DFT results

- Lu3Mg2GaGe2O12 (P1, no. 1): a hybrid's calculation of manganese's light (HSE06 ΔSCF on r2SCAN+U's structure, scaled to measurement) energy of Mn²⁺'s emission 2.05 eV